Crystal, Symmetry, Method, net magnetic moment μ [μB per atom], experimental value
Fe3AlO6, R32, r2SCAN+U, 0.00, -
ZnLa2BaO5, I4/mcm, DFT-r2SCAN, 0.00, -
Co7Si3, R-3m, DFT-r2SCAN, 0.88, -
MnAs, P3m1, DFT-r2SCAN, 0.00, "MnAs (hexagonal NiAs-type, P63/mmc): saturation moment per atom 1.725 μB (4.2 K)"
beryllium aluminate, Fd-3m, DFT-r2SCAN, 0.00, -
Cr4O, C222, DFT-r2SCAN, 0.00, -
cesium manganese chloride, R-3m, r2SCAN+U, 0.00, -
cubic perovskite strontium chromite, Pm-3m, DFT-r2SCAN, 0.00, -
Al6Ni2Co3Mn4, I4/mmm, DFT-r2SCAN, 0.03, -
BaLuMgO2(BO3), P4bm, DFT-r2SCAN, 0.00, -
ZrNi4Be, P6/mmm, DFT-r2SCAN, 0.00, -
NiSr3O4, Pm-3m, DFT-r2SCAN, 0.00, -